At the PET-OMAD-S (machine-learned potential) level, Pb substituting for Sb in NiSb2 (Pnnm) (1 in 16) shows a ΔE_sub of 0.44 eV. At the PBE level, the (0 0 1) surface of CaO (thickness t = 14.5 Å) shows a mean nearest-neighbour (NN) spacing of 2.386 Å, a film thickness (nucleus to nucleus) of 12.04 Å and a smallest interatomic separation of 2.366 Å. At the LDA level, the (1 0 0) surface of NiTiSi2 (Pmn21, #31) (thickness t = 7.6 Å) shows a density of states within about 0.2 eV of the Fermi energy of 0.447 states/eV per atom. Experimentally, NbNaO3 (Pbcm) has an optical gap of 3.5 eV (at an unstated temperature, by electron energy-loss spectroscopy, on a polycrystal). According to PBEsol, the (11-20) surface of rhombohedral NbNaO3 (R3c, #161) (thickness t = 5.5 Å) has a calculated VBM–CBM gap of 3.35 eV. At the PBEsol level, the (10-10) surface of AlInO3 (P63/mmc, #194) (thickness t = 5.6 Å) shows an E_surf of 0.96 J/m^2. According to PBE, LiNaCl2 (P4/mmm, #123) has an average electronic part of the relative permittivity of 2.711, a long-wavelength index of refraction (isotropic average) of 1.646 and an optical anisotropy Δn (ne − no) of 0.000. According to LDA, NiSi (Pmmn, #59) has a density of states within about 0.4 eV of the Fermi energy of 0.286 states/eV per atom. According to PBE+D2, a (110) film of InAs (about 13 Å thick) has an electron affinity χ of 4.37 eV. According to PBE, the neutral point defect V_N (next to 1 Al and 5 Sc) in Al2Sc3N5 (C2/m, #12) (30-site supercell, all Δμ = 0 relative to the elemental phases) (remark: doubtful: it includes the strain energy of another functional's geometry) has an E_form of 3.54 eV. According to LDA, a sheet of Ga4TeSeS2 (Cm) (2 layers) has a directionally averaged hole effective mass (harmonic mean) of 0.204 m_e. According to PBE, a (001)-oriented film of AgAu4 (slab thickness ca. 7 Å, Miller indices {110} in the underlying cubic lattice, Li substitution at the outermost Au positions) has a calculated VBM–CBM gap of 0.00 eV. When SnSe2 (P-3m1) is measured, the volume is 25.64 Å³/atom (diffraction). According to PBEsol+D3(BJ), 1T-SnSe2 has a V/N of 24.4 Å^3/atom. According to HSE06, the (11-20) surface of GaAlSb2 (R3m) (4.4 Å film) has an ionization energy of 5.41 eV. At the r2SCAN level, the point defect B_C (next to 4 Si) in GeSi2C2Sn (P3m1, #156) (1 of 8 replaced) shows a lattice parameter along the a axis of 3.507 Å, a cell length c of 8.824 Å, an average nearest-neighbor distance at the 4-coordinate dopant site of 2.075 Å and a volume change per atom of 0.893 %. At the PBE+D3(BJ) level, the point defect As_Bi (site 1 of 3) in tsumoite (BiTe) (1 of 18 replaced) shows a lattice parameter along the a axis of 4.397 Å, a cell length c of 23.84 Å, an average nearest-neighbor distance at the 6-coordinate dopant site of 2.988 Å and a volume change per atom of -1.261 %. At the LDA level, the (11-20) surface of MgCdTe2 (P3m1, #156) (thickness t = 6.9 Å) shows an electron affinity χ of 3.47 eV. At the PBE level, the point defect As_Si in orthorhombic PtSi (1 of 16 replaced) shows a density of states within about 0.4 eV of the Fermi energy of 0.281 states/eV per atom. According to CHGNet 0.3.0 (machine-learned potential), the (100) surface of Sc3CoC4 (Immm) (6.8 Å film) has an E_surf of 1.16 J/m^2. At the PBE level, the (010) surface of NbWSi4 (Cmmm) (12.1 Å film) shows a mean nearest-neighbour (NN) spacing of 2.572 Å, a film thickness (nucleus to nucleus) of 10.41 Å and a smallest interatomic separation of 2.540 Å. At the PBEsol level, the (11-20) surface of ScAlN2 (R-3m) (4.5 Å film) shows an ionization energy of 3.65 eV. According to PBE+D3(BJ), ZrHfS2Se2 (Cm, #8) has an E_f of -1.51 eV per atom. According to PBE, the (110) surface of Hf2CN (P4/mmm) (9.2 Å film) has a mean nearest-neighbour (NN) spacing of 2.218 Å, a film thickness (nucleus to nucleus) of 7.033 Å and a smallest interatomic separation of 2.127 Å. According to PBEsol, a (110) film of MnRh (about 8 Å thick, with Re for the outermost Mn) has a density of states within about 0.2 eV of the Fermi energy of 1.216 states/eV per atom, a spin polarization P close to the Fermi level of 12.90 % and a highest spin moment of any atom of 2.907 μ_B. According to PBE, TiZr2HfSi3Ge (Pm, #6) has a V/N of 17.3 Å^3/atom. According to LDA, zircon-type HfSiO4 has a maximum zone-centre phonon frequency ω_max of the modelled cell of 1037 cm^-1. At the LAK level, the neutral point defect Al_As (next to 1 Al and 3 In) in AlInAs2 (R3m, #160) (32-atom simulation cell) (remark: doubtful) shows a total spin moment per cell of 0.209 μ_B and a highest spin moment of any atom of 0.017 μ_B. According to PBEsol, a (0001) film of Li5In4 (about 9 Å thick ({111} on the underlying cubic axes), with Na for the outermost Li) has an electron work function of 2.28 eV. At the WC level, a (10-10)-oriented film of Ag (~7 Å thick, outermost Ag replaced by Al) (remark: doubtful) shows a density of states within about 0.2 eV of the Fermi energy of 0.305 states/eV per atom. At the revTPSS level, the neutral point defect V_S (site 2 of 2) in SnMg2S3 (Immm, #71) (30-site supercell, all Δμ = 0 relative to the elemental phases) (remark: doubtful: it includes the strain energy of another functional's geometry) shows an E_form of 3.06 eV. At the r2SCAN level, the point defect Ti_Sc in VScBr6 (P-31m, #162) (1 of 6 replaced) (remark: doubtful) shows a density of states within about 0.4 eV of the Fermi energy of 0.381 states/eV per atom and a spin polarization P close to the Fermi level of 99.26 %. According to PBEsol, Ge-IV has a density of states within about 0.4 eV of the Fermi energy of 0.205 states/eV per atom. At the PBEsol level, a neutral Cd-on-Zn antisite (site 1 of 2) in CdHgZn2S4 (P3m1) (under +2.4% of biaxial strain in the (0001) plane, 32-atom cell, from the pure elements) shows an E_form of 0.18 eV.